DFT results

PBE+D3(BJ) gives neutral Va_W (site 1 of 2) in NbW2MoS8 (niobium tungsten molybdenum sulfide) (P3m1, #156) (36-atom simulation cell) an average nearest-neighbor outward relaxation at the defect site of 0.001 Å and a largest displacement of a host atom of 0.308 Å.
r2SCAN+rVV10 gives a two-dimensional (2D) nanosheet of ordered Sn0.5Ge0.5Te (remark: doubtful) an EA of 3.5 eV.
GGA-PBE gives Cu_Au in delta-AuSn (x_Cu = 6.25%) a N(E) within ~0.4 eV of E_F of 0.344 states/eV per atom.
SevenNet-0 (machine-learned potential) gives a (100) slab of AgCuS (silver copper sulfide) (Cmcm, #63) (3.9 Å thick film) a surface energy γ of 0.2 J/m².
PBE+D3(BJ) gives a two-dimensional (2D) nanosheet of 3R-NbS2 (R3m, #160) (3 layers thick) an average nearest-neighbor distance of 2.466 Å, a separation of the outermost nuclei along the surface normal of 14.99 Å and an average layer spacing d_avg of 5.923 Å.
r2SCAN meta-GGA predicts that a slab cut parallel to the (001) plane of In (thickness t ≈ 7 Å) has a N(E) within ~0.2 eV of E_F of 0.518 states/eV per atom.
r2SCAN meta-GGA gives As substituting for Ge (next to 1 Ge and 3 Sn) in SnSiGe2 (P3m1) (under +2% of biaxial strain in the (0001) plane, 25% As) a N(E) within ~0.4 eV of E_F of 0.349 states/eV per atom.
rSCAN predicts that the (001) surface of W3Ge2Si4 (C2/m) (9.0 Å film) has a N(E) within ~0.2 eV of E_F of 0.462 states/eV per atom.
GGA-PBEsol gives Cu_Fe (next to 4 Co, 4 Fe and 4 Pt) in intermetallic Fe5CoPt2Ni2 (Pmm2, #25) (x_Cu = 10%) (remark: doubtful) a N(E) within ~0.4 eV of E_F of 0.878 states/eV per atom, a spin polarization around the Fermi energy of -42.50 % and a total spin moment per cell of 31.28 μB.
GGA-PBE predicts that a (100) slab of NbWSi4 (niobium tungsten silicide) (C2/m, #12) (12.1 Å thick film) has a surface energy γ of 2.1 J/m².
GGA-PBE predicts that the (10-10) surface of HfZr (R-3m) (4.6 Å film) has a workfunction of 3.8 eV.
GGA-PBEsol predicts that GeMgO3(100) surface (C2/m, #12) (16.0 Å thick film) has a calculated band gap E_g of 2.1 eV. In experiments on bulk GeMgO3 (Pbca), the optical gap is 5.68 eV (polycrystal, 295 K, diffuse reflectance).
PBE+D3(BJ) predicts that a two-dimensional (2D) nanosheet of NbPS2Sc (R3m, #160) (2 layers thick) has an average nearest-neighbor distance of 2.484 Å, a separation of the outermost nuclei along the surface normal of 14.87 Å and an average layer spacing d_avg of 8.776 Å.
GGA-PBEsol predicts that intermetallic W3Re(0001) surface (R-3m, #166) (3.6 Å thick film) has a workfunction of 4.5 eV.
r2SCAN meta-GGA predicts that GeMg3N3P3Si2 (P31m, #157) has an average electronic part of the relative permittivity of 6.668 and a n_∞ (orientational average) of 2.582.
MEAM (force field) gives rock-salt NTi a volume per atom of 10 Å3/atom. As measured, it has a volume of 9.51 Å³/atom (diffraction).